First-principles data

Crystal, Space group, System, Functional, Remark, Result, lab value
Li2TiO2, P3m1, -, DFT-r2SCAN, -, volumetric mass density 2.80 g/cc; decomposition energy ΔE_d (compound minus competing phases) 91 meV per atom; atomization energy per atom 4.96 eV/atom; density of states at the Fermi level 0.36 per eV per atom, -
rhombohedral Mg4VO5, "R-3m, no. 166", temperature: 300, "Boltzmann equation in PET-OMat, on a structure that the potential relaxed and DFT didn't", -, "off-diagonal fraction κ_OD/κ_L at 300 K (phonon Boltzmann transport, MLFF) 3.23 %; four-phonon scattering rate normalized to the total rate for heat-carrying phonons at 300 K (BTE with MLP force constants) 10.4 %; Λ_50 at 300 K (phonon BTE, MLIP) 16.7 nm; MLIP lattice thermal conductivity in the a direction at 300 K from the phonon BTE 22.29 W m⁻¹ K⁻¹; MLIP-based phonon thermal conductivity in the b direction at 300 K from Boltzmann transport theory 22.29 W m⁻¹ K⁻¹; κ_ph ∥ c (300 K, BTE, ML potential) 15.23 W m⁻¹ K⁻¹", -
tetragonal yttrium orthovanadate (YVO4), "I41/amd, no. 141", temperature: 300, "Boltzmann equation in PET-MAD, on a structure that the potential relaxed and DFT didn't", -, "off-diagonal fraction κ_OD/κ_L at 300 K (phonon Boltzmann transport, MLFF) 4.36 %; four-phonon scattering rate normalized to the total rate for heat-carrying phonons at 300 K (BTE with MLP force constants) 9.3 %; Λ_50 at 300 K (phonon BTE, MLIP) 22.3 nm; MLIP lattice thermal conductivity in the a direction at 300 K from the phonon BTE 7.35 W m⁻¹ K⁻¹; MLIP-based phonon thermal conductivity in the b direction at 300 K from Boltzmann transport theory 7.35 W m⁻¹ K⁻¹; κ_ph ∥ c (300 K, BTE, ML potential) 12.93 W m⁻¹ K⁻¹", "thermal conductivity 8.9 W/(m K) (in the basal plane, 295 K, quasi-one-dimensional flash method), thermal conductivity 12.1 W/(m K) (along c, 295 K, quasi-one-dimensional flash method)"
cubic Ge4NbN7, "F-43m, no. 216", -, DFT-r2SCAN, -, volumetric mass density 5.18 g/cc; decomposition energy ΔE_d (compound minus competing phases) 189 meV per atom; atomization energy per atom 4.80 eV/atom, -
orthorhombic ZrSnO4, "Cmmm, no. 65", -, DFT-HSE06, -, calculated band gap 3.96 eV, -
orthorhombic ZnAlSbTe, "Pmm2, no. 25", wavelength: 248, HSE06 with independent particles, -, absorption coefficient α at λ = 248 nm from the HSE06 band structure 148.21 per μm; HSE06 high-frequency dielectric constant in the independent-particle approximation 8.38, -
cubic ReTeSe, "F-43m, no. 216", -, "HSE06, on the structure from r2SCAN+rVV10", -, HSE06 electronic dielectric constant 14.85, -
Ca2OBr2, P21/m, -, "r2SCAN, averaged at 300 K, over all directions", -, mean hole effective mass m_h* 3.04 mₑ, -
CuRhRuO4, Imma, -, DFT-r2SCAN, -, volumetric mass density 7.14 g/cc; decomposition energy ΔE_d (compound minus competing phases) 91 meV per atom; atomization energy per atom 4.74 eV/atom; density of states at the Fermi level 0.49 per eV per atom, -
monoclinic MnGeO4, "P2/c, no. 13", -, DFT-r2SCAN, without scattering by spins, "r2SCAN phonon thermal conductivity in the a direction at 300 K from Boltzmann transport theory 28.48 W m⁻¹ K⁻¹; phonon thermal conductivity along b at 300 K from r²SCAN Boltzmann transport calculations 28.62 W m⁻¹ K⁻¹; c-axis lattice thermal conductivity at 300 K from the Boltzmann transport equation with r2SCAN 31.90 W m⁻¹ K⁻¹; lattice contribution to the thermal conductivity at 300 K (directional average, single isotope per element, r2SCAN + BTE) 30.37 W m⁻¹ K⁻¹; κ_L along the highest-κ direction at 300 K (r2SCAN, BTE) 32.42 W m⁻¹ K⁻¹", -
K6Mg3As4S13, R3c, -, DFT-HSE06, -, calculated band gap 3.20 eV, -
(110)-oriented tetragonal Zr2N surface, "P42/mnm, no. 136", -, DFT-r2SCAN, -, surface energy 2.17 J/m^2, -
hexagonal Be5O2N2, "P63/mmc, no. 194", -, DFT-r2SCAN, -, electronic dielectric permittivity ε_el (r2SCAN meta-GGA) 3.63, -
NaCu3Hf2O6, P63/mcm, -, r2SCAN+U, -, calculated smallest valence-to-conduction band separation at the same k-point 2.80 eV, -
monoclinic Hf4TiSn3O16, "P2, no. 3", -, DFT-r2SCAN, -, average volume per atom 11.8 Å³/atom, -
(151)-oriented orthorhombic TaAlSi surface, "Cmcm, no. 63", -, DFT-r2SCAN, -, electron work function 4.39 eV, -
tetragonal Ba2ZnN2, "I4/mmm, no. 139", "temperature: 600, bands: hse06, carriers: holes, doping: 19", r2SCAN's bands fitted to HSE06's (without spin-orbit coupling), -, E_g (HSE06) of the input bands 1.27 eV, -
(10-10)-oriented hexagonal Ni6Si2B surface, "P-62m, no. 189", no spin, DFT-PBEsol, -, electron work function 5.05 eV, -
monoclinic Gd2O3, C2/m, -, DFT-HSE06, -, calculated smallest valence-to-conduction band separation at the same k-point 5.29 eV; calculated band-gap energy (incl. SOC) 5.27 eV, "optical gap 5.1 eV (roughly, at an unstated temperature, by electron energy-loss spectroscopy, on a thinned polycrystal)"
cubic Ti8C6N, "Fm-3m, no. 225", -, DFT-r2SCAN, -, "r2SCAN electron-phonon resistivity at 300 K in the lowest-resistivity direction 28.39 μΩ-cm; maximum-to-minimum directional resistivity ratio from the r²SCAN functional 1.00; electron-phonon resistivity at 77 K in the Ziman approximation 1.15 μΩ-cm; temperature coefficient of resistivity (TCR) due to electron-phonon scattering at 300 K, calculated with r2SCAN 0.527 % per K; Drude momentum relaxation time at T = 300 K calculated with r²SCAN 14.9 fs; ħω_p (r²SCAN) 3.40 eV", -
monoclinic copper chromium disulfide (CuCrS2), "P21/m, no. 11", -, r2SCAN+rVV10, -, total magnetic moment per atom 0.00 μB per atom, -
orthorhombic Sc3RuC4, "Immm, no. 71", no spin, DFT-r2SCAN, -, average volume per atom 11.5 Å³/atom, "Sc3RuC4 (Immm): volume 11.51 Å³/atom (293 K, diffraction)"
orthorhombic Ca2CrRe2O12, "Pba2, no. 32", -, Boltzmann equation in r2SCAN, -, r2SCAN average phonon linewidth-to-frequency ratio at 300 K 23.4 %, -
tetragonal CaLaAg2O4, "P4/mmm, no. 123", -, DFT-PBEsol, -, total magnetic moment per atom 0.00 μB per atom, -